| compound | space group | system | method | remark | result | lab value |
|---|---|---|---|---|---|---|
| ordered Cs$_3$SeI$_{0.5}$Cl$_{0.5}$ | P$\bar{6}$m2 | - | r²SCAN | - | formation energy -1.4 eV/atom | - |
| Pt5SnPb | P4/mmm | - | PET-MAD-S 1.6 (machine-learned potential) | - | elastic constant C44 40.76 GPa; Poisson's ratio (Hill average) 0.375; longitudinal speed of sound in a polycrystal 3.484 km/s; transverse speed of sound in a polycrystal 1.559 km/s; elastic Debye temperature 199.1 K | - |
| delta′-NbN | P63/mmc | started as P63/mmc | PBE | - | density of states within about 0.2 eV of the Fermi level 0.205 states/eV per atom; mean Fermi velocity 4.497 10⁵ m/s; energy relative to the rocksalt structure -152.6 meV/atom | - |
| ScTiLa$_2$O$_6$ | R$\bar{3}$ | - | PBEsol | - | net magnetic moment 0.1 μB/atom | - |
| ordered PbSnSe$_{1.5}$S$_{0.5}$ | I4/mmm | under 2 GPa pressure | LDA | - | theoretical band gap 0.0 eV | - |
| ordered In$_{0.5}$Ga$_{0.5}$N | P3m1 | +1.5% biaxial strain in (10$\bar{1}$0), no Poisson relaxation | GFN1-xTB (tight binding) | without LO-TO splitting | highest zone-center phonon frequency 443 cm-1 | - |
| HfNF | F-43m | - | AM05 | - | mean electron effective mass 1.07 m_e | - |
| Ag$_2$BaS$_2$ | P$\bar{3}$m1 | biaxial ε$_∥$ = -1.5%, (10$\bar{1}$0) plane | PBE | - | theoretical band gap 1.0 eV | - |
| antifluorite lithium telluride | - | under 6 GPa pressure | PBEsol | - | static dielectric constant 7 | - |
| W2N | P-31m | +1% biaxial strain in the (0001) plane | PET-OMat-S (machine-learned potential) | - | energy relative to the unstrained cell 2.208 meV/atom; mean in-plane stress, positive in tension 2.713 GPa | - |
| AgCuTl2S4 | I-4 | on the lattice of AgCuIn2S4 | PBEsol | - | mean distance to the nearest neighbour 2.336 Å; mean distance from the Tl site to its 4 nearest neighbours 2.542 Å | - |
| 6H-zinc sulphide | - | - | Stillinger-Weber (force field) | - | shear modulus (Hill average) 22.19 GPa; Young's modulus (Hill average) 60.91 GPa; elastic constant C11 110.8 GPa; elastic constant C12 65.06 GPa; elastic constant C13 63.16 GPa; elastic constant C33 111.5 GPa | ZnS (phase not stated): Young's modulus = 74 GPa; ZnS (sphalerite, F-43m): shear modulus = 32.3 GPa (isotropic polycrystal average) |
| Al$_2$SrSi$_2$ | P$\bar{3}$m1 | +1% uniaxial deformation along [0001] | PBE | - | density of states within about 0.2 eV of the Fermi level 0.124 states/eV per atom; energy relative to the unstrained cell 0.587 meV/atom; uniaxial stress, positive in tension 0.906 GPa | - |
| Hf3Zr2C5 | C2/m | +1.6% uniaxial strain along [001] | PBE | - | theoretical band gap 0.0 eV | - |
| NiCoSi$_2$As$_2$ | R3m | - | r²SCAN | - | density of states within about 0.2 eV of the Fermi level 0.431 states/eV per atom | - |
| PbBr$_2$ (lead(II) bromide) | Cmce | biaxial ε$_∥$ = +0.5%, (001) plane | rev-vdW-DF2 | - | volume 37 Å³/atom | unstrained PbBr2 (Pnma): volume = 30.34 Å³/atom (diffraction) |
| Pt$_2$SnTiS$_8$ | C2/m | +3.6% biaxial strain in (001), no Poisson relaxation | PBE | - | mean electron effective mass 0.44 m_e | - |
| HfTe$_2$ (hafnium ditelluride) | P$\bar{3}$m1 | - | PBE+D3(BJ) | - | volume 29 Å³/atom | - |
| TaMn3Zn4 | Cmmm | -1.5% biaxial strain in the (100) plane | PBEsol | - | lattice constant a 7.408 Å; lattice constant b 10.77 Å; lattice constant c 2.684 Å; density 9.422 g/cm³; mean distance to the nearest neighbour 2.577 Å; shortest distance from Ta to its first shell of neighbours 2.576 Å | - |
| Nb4AsP3 | Cc | Cc order with 50% unlike pairs | PET-MAD-S 1.6 (machine-learned potential) | - | bulk modulus 167 GPa | - |
| Zn$_2$Cu$_3$Ca | Cmmm | biaxial ε$_∥$ = -3%, (010) plane | PET-MAD-S 1.6 (machine-learned potential) | - | volume 15 Å³/atom | - |
| CuPt-ordered InGaSb2 | R3m | at 4 GPa | PET-OMAD-S+D3(BJ) (machine-learned potential) | - | lowest optical phonon at the zone centre (negative if imaginary) 20.36 cm⁻¹ | - |
| GeSi$_2$O$_6$ | C2 | +1% uniaxial deformation along [001] | PBEsol | - | energy relative to the unstrained cell 0.328 meV/atom; uniaxial stress, positive in tension 0.869 GPa | - |
| beta-silicon carbide | - | - | EDIP (force field) | - | volume 10 Å³/atom | volume = 10.35 Å³/atom (diffraction) |
| CrTaN$_2$ | P4/mmm | biaxial ε$_∥$ = +1.5%, (001) plane | PBEsol | - | density of states within about 0.2 eV of the Fermi level 0.452 states/eV per atom; mean Fermi velocity 6.125 10⁵ m/s; spin polarisation near the Fermi level 9.23 %; largest spin moment on one atom 2.345 μB; energy relative to the unstrained cell 8.911 meV/atom; mean in-plane stress, positive in tension 9.867 GPa | - |
| AlAuO$_2$ | P3m1 | - | PBEsol | - | density 8.311 g/cm³; mean distance to the nearest neighbour 1.887 Å; lattice constant a 2.979 Å | - |
| NbInN$_2$Br$_2$ | - | nanosheet | PBE | doubtful: it includes the strain energy of another functional's geometry | formation energy -0.6 eV/atom | - |
| AgInOTe | P3m1 | same cell size and shape as YAgOTe | PBEsol | - | density of states within about 0.2 eV of the Fermi level 0.468 states/eV per atom; mean Fermi velocity 4.113 10⁵ m/s | - |
| SnSi$_2$Ge$_3$ | P3m1 | -0.5% uniaxial deformation along [1$\bar{1}$00] | GFN1-xTB (tight binding) | - | volume 25 Å³/atom | - |
| titanium dioxide(B) | - | under uniaxial strain of -3% in the [010] direction, other dimensions fixed | r²SCAN | - | mean distance to the nearest neighbour 1.836 Å; shortest distance from Ti to its first shell of neighbours 1.763 Å; longest distance from Ti to its first shell of neighbours 2.154 Å | - |
| AgCu3O8 | Amm2 | - | PBE+D3 | doubtful: it includes the strain energy of another functional's geometry | formation energy 0.1 eV/atom | - |
| SnTiPbBaO$_6$ | P4$_2$/mmc | - | TPSS | - | mean electron effective mass 0.86 m_e | - |